First-principles data

r2SCAN run on BaCu2P4 (Fddd), (115) surface finished: surface formation energy = 0.64 J/m2
HSE06 run on CsCaSb (P4/nmm) finished: computed smallest valence-to-conduction band separation at the same k-point = 2.52 eV, computed band gap in the presence of spin-orbit coupling = 2.24 eV
r2SCAN run on Nb6AsSeS6 (P-6) finished: volume = 20.4 Å³ per atom
learned potential, on a structure that it relaxed and DFT didn't run on Rh6InAl4Sn (Pmmm), (210) surface finished: CO adsorption energy from a machine learning potential (structure relaxed with that potential, not DFT) = -1.63 eV
r2SCAN+U run on MgFe2O3 (Cmcm) finished: computed E_g = 1.08 eV
r2SCAN run on KMo2O5 (P2/m), (001) facet, slab: large finished: H adsorption energy (r2SCAN) = -0.18 eV, N adsorption energy (r2SCAN) = -0.20 eV, E_ads(H) − E_ads(N) (r2SCAN) = 0.02 eV
r2SCAN run on ordered In0.25Al0.75N (I-42m), H in an interstitial position (H_i) (remark: may include the filling of a band) finished: E_b of one added H atom = -2.67 eV
r2SCAN run on LiCa3YMg3S8 (R-3m) finished: ε_∞ (r2SCAN) = 4.92
r2SCAN run on Ca2Ir2In (C2/c) finished: ρ = 8.59 g cm⁻³, ΔE vs. competing phases = 33 meV atom⁻¹, atomisation energy per atom = 4.69 eV/atom, DOS(E_F) = 0.58 per eV per atom
r2SCAN run on La3CuS5 (Pnma) finished: formation enthalpy = -2.14 eV/atom
HSE06 run on Li6Pb2O7 (P-1) finished: computed E_g = 2.81 eV
r2SCAN+D4 run on GaF3 (P63/mmc) finished: formation enthalpy = -2.60 eV/atom [experimental value: GaF3 (hexagonal, R-3c): formation enthalpy = -1163 kJ/mol, or -3.0134 eV/atom]
r2SCAN run on Pd5Ge2 (C2/c), (11-2) surface finished: work function φ = 4.82 eV
HSE06 run on MgSiP2 (P41212) finished: computed smallest valence-to-conduction band separation at the same k-point = 2.35 eV [experimental value: MgSiP2 (I-42d): band gap = 2.2 eV]
r2SCAN run on Ca2HfGeO6 (P21/c) finished: computed E_g = 5.13 eV
r2SCAN+rVV10 run on Nb3Cl7 (Cmce), neutral Nb-site vacancy (VNb), Nb-rich regime finished: E_f = 3.68 eV